r²SCAN gives rhombohedral AlBe4Cu in R-3m a volume of 9.5 Å³/atom.
PBE0 gives orthorhombic potassium fluoroformate (KCO2F) in Pnma a volume of 16.6 Å³/atom.
r²SCAN predicts that Li2Hg2S3 in Fmm2 has a volume of 23.9 Å³/atom.
GGA-PBE gives ZnSnAs2 in Pna21 a volume of 26.3 Å³/atom. Experimentally, ZnSnAs2 (I-42d) has a volume of 25.04 Å³/atom (diffraction).
r²SCAN gives orthorhombic RuLaC2 in Amm2 a volume of 15.2 Å³/atom.
r²SCAN gives tetragonal Rb3SiF7 in P4/mbm a volume of 16.4 Å³/atom. Experimentally, it has a volume of 16.77 Å³/atom (diffraction).
r²SCAN predicts that triclinic CuAs4Br in P-1 has a volume of 25.3 Å³/atom.
GGA-PBE gives tetragonal MgSc3H4 in P4/mmm a volume of 12.8 Å³/atom.
r²SCAN gives hexagonal Ta2Zr3Si3C in P6_3/mcm a volume of 15.9 Å³/atom.
r2SCAN+U predicts that Cr2VO7 in P63 has a volume of 15.8 Å³/atom.
r2SCAN+rVV10 gives orthorhombic tantalum tetraiodide (TaI4) in Cmc2_1 a volume of 36.4 Å³/atom.
r²SCAN gives rhombohedral AgNa3C4 in R-3m a volume of 18.7 Å³/atom.
r²SCAN gives trigonal Li5SeS2 in P3m1 a volume of 16.8 Å³/atom.
r2SCAN+rVV10 predicts that orthorhombic PaTlSe3 in Pnma has a volume of 30.3 Å³/atom.
r²SCAN predicts that Sr6Ni3N in P-3m1 has a volume of 32.3 Å³/atom.
GGA-PBE predicts that cubic Ar2NaSbF6 in Fm-3m has a volume of 18.8 Å³/atom.
r²SCAN predicts that tetragonal AuPdMn in I4mm has a volume of 15.7 Å³/atom.
r2SCAN+U predicts that monoclinic FeNaIO6 in C2 has a volume of 12.7 Å³/atom.
r²SCAN gives orthorhombic Al2TlCsO4 in Pmc2_1 a volume of 16.4 Å³/atom.
r²SCAN predicts that tetragonal Mn2NaAs2 in P4mm has a volume of 23.6 Å³/atom.
GGA-PBE predicts that hexagonal SnPt2Gd in P6_3/mmc has a volume of 20.9 Å³/atom. In the lab, it shows a volume of 20.15 Å³/atom (diffraction).
HSEsol gives monoclinic Ag2TeSe2S in Cc a volume of 24.7 Å³/atom.
r2SCAN+rVV10 gives monoclinic In2BaSiS6 in Cc a volume of 24.9 Å³/atom.
GGA-PBEsol predicts that hexagonal FeVSb in P6_3/mmc has a volume of 14.2 Å³/atom.